Computed values

tetragonal HfMgSc in I4mm was studied in WC, where its density of states within about 0.2 eV of the Fermi level equals 0.778 states/eV per atom and its mean Fermi velocity equals 2.739 10⁵ m/s.
tetragonal Al2Ru5Ti3 in P4/mmm was studied in SevenNet-0 (machine-learned potential), where its elastic constant C44 equals 64.20 GPa, its Poisson's ratio (Hill average) equals 0.362, its longitudinal speed of sound in a polycrystal equals 6.055 km/s, its transverse speed of sound in a polycrystal equals 2.814 km/s and its elastic Debye temperature equals 389.4 K.
orthorhombic AcNaPb2S4 in Cccm was studied in PET-OMat-S+D3(BJ) (machine-learned potential), where its energy of formation equals -1.24 eV/atom.
cubic Cs2SiF6 (cesium hexafluorosilicate) in Fm-3m (+2% (111) biaxial strain, out-of-plane dimension fixed) was studied in evGW0@PBEsol, where its calculated smallest direct gap equals 11.30 eV.
monoclinic Ag2Au2Pt in Cm was studied in PET-OMAD-S (machine-learned potential), where its shear modulus (Hill average) equals 37.87 GPa, its Young's modulus (Hill average) equals 105.2 GPa, its Poisson's ratio (Hill average) equals 0.389, its longitudinal speed of sound in a polycrystal equals 3.563 km/s, its transverse speed of sound in a polycrystal equals 1.521 km/s and its elastic Debye temperature equals 201.7 K.
Within r2SCAN, wolframite indium tantalate is found to have a mean electron mass of 1.05 m_e.
Pd8Sn3 in C2/m was studied in SevenNet-0 (machine-learned potential) (remark: doubtful: it relaxed to a cell whose proportions differ from the given one's by over 8%), where its lowest optical phonon at the zone centre (negative if imaginary) equals 37.34 cm⁻¹.
Within HSE06, cubic CoMoSi in F-43m is found to have a Poisson's ratio (Hill average) of 0.318, a longitudinal speed of sound in a polycrystal of 6.951 km/s, a transverse speed of sound in a polycrystal of 3.588 km/s and an elastic Debye temperature of 498.8 K.
Within LDA, hexagonal CoGa2Ti6 in P-62m (remark: doubtful: it includes the strain energy of another functional's geometry) is found to have an energy of formation of -0.39 eV/atom.
Within PET-MAD-S 1.6 (machine-learned potential), post-aragonite calcium carbonate in Pmmn (at a pressure of 6 GPa) is found to have a volume of 9.8 Å³/atom. Measurements on CaCO3 (R-3c) at ambient pressure find a volume of 12.27 Å³/atom (diffraction).
KNaSrCaI6 in R3 was studied in MACE-MPA-0 (machine-learned potential), where its lowest optical phonon at the zone centre (negative if imaginary) equals 27.67 cm⁻¹.
tetragonal In3SrZn in I4mm was studied in HSEsol, where its volume equals 25.2 Å³/atom.
tetragonal GaMg3Pt4 in P4/mmm was studied in rMS-RPBEl, where its density of states within about 0.2 eV of the Fermi level equals 0.272 states/eV per atom.
tetragonal BaCo4P8Sr in P4/mmm was studied in SevenNet-l3i5 (machine-learned potential), where its volume equals 17.1 Å³/atom.
Within optB86b-vdW, tetragonal CuIr3Si4Zr2 in P-4m2 is found to have a calculated band gap of 0.00 eV.
CoPtNi2Si4 in I4mm (I4mm order with 20% unlike pairs) was studied in optB86b-vdW, where its density of states within about 0.4 eV of the Fermi level equals 0.368 states/eV per atom.